DFT results

PBEsol run on RuTaGe (P4/nmm, No. 129) finished: single-crystal elastic constant C33 = 418.7 GPa, single-crystal elastic constant C44 = 48.69 GPa, polarization-averaged intraband plasma energy = 4.302 eV, ħω_p,ab = 4.367 eV, bare c-axis plasma frequency ωp,c = 4.168 eV, direction-averaged ρλ = 11.58 10⁻¹⁶ Ω m²
PBEsol run on Ni₂LuSi₂ (I4/mmm, No. 139) finished: single-crystal elastic constant C33 = 254.1 GPa, single-crystal elastic constant C44 = 86.36 GPa, Hill-averaged Poisson ratio = 0.295, longitudinal acoustic velocity (polycrystalline average) = 5.529 km/s, S-wave velocity of the polycrystalline material = 2.981 km/s, Debye temperature derived from elastic moduli = 409.9 K
PBEsol run on TiTaNbC3 (I4mm) finished: single-crystal elastic constant C33 = 686.6 GPa, single-crystal elastic constant C44 = 184.2 GPa, Hill-averaged Poisson ratio = 0.214, longitudinal acoustic velocity (polycrystalline average) = 8.069 km/s, S-wave velocity of the polycrystalline material = 4.865 km/s, Debye temperature derived from elastic moduli = 727.6 K
PBEsol run on Al₂InAs₃ (P3m1, No. 156) finished: single-crystal elastic constant C33 = 128.0 GPa, single-crystal elastic constant C44 = 30.09 GPa, Hill-averaged Poisson ratio = 0.278, empirically predicted hardness HV = 5.189 GPa, longitudinal acoustic velocity (polycrystalline average) = 5.027 km/s, S-wave velocity of the polycrystalline material = 2.786 km/s
PBEsol run on ordered ZnS₀.₅Se₀.₅ (P3m1, No. 156), -1% equibiaxial strain in (0001) finished: single-crystal elastic constant C33 = 143.9 GPa, single-crystal elastic constant C44 = 24.94 GPa, ΔE vs. the undeformed cell = 2.432 meV/atom, average in-plane normal stress (+ tensile, − compressive) = -1.495 GPa, Hill-averaged Poisson ratio = 0.322, longitudinal acoustic velocity (polycrystalline average) = 4.877 km/s
PBEsol run on WTa₂N₃ (P-62m, No. 189) finished: single-crystal elastic constant C33 = 647.1 GPa, single-crystal elastic constant C44 = 164.2 GPa, polarization-averaged intraband plasma energy = 4.470 eV, ħω_p,ab = 3.899 eV, bare c-axis plasma frequency ωp,c = 5.435 eV, direction-averaged ρλ = 11.67 10⁻¹⁶ Ω m²
r²SCAN run on W₂NbCN₂ (P-6m2, No. 187) finished: single-crystal elastic constant C33 = 855.0 GPa, single-crystal elastic constant C44 = 224.6 GPa, Hill-averaged Poisson ratio = 0.230, longitudinal acoustic velocity (polycrystalline average) = 7.338 km/s, S-wave velocity of the polycrystalline material = 4.346 km/s, Debye temperature derived from elastic moduli = 655.6 K
PBEsol run on rutile SnO₂, rutile-type starting structure finished: single-crystal elastic constant C33 = 402.8 GPa, single-crystal elastic constant C44 = 89.10 GPa, Hill-averaged Poisson ratio = 0.300 [observed: C33 449.6 GPa (cassiterite (rutile structure), 298 K), C44 103 GPa (single crystal, ultrasonic pulse superposition), Poisson's ratio 0.291 (polycrystal, 293 K)]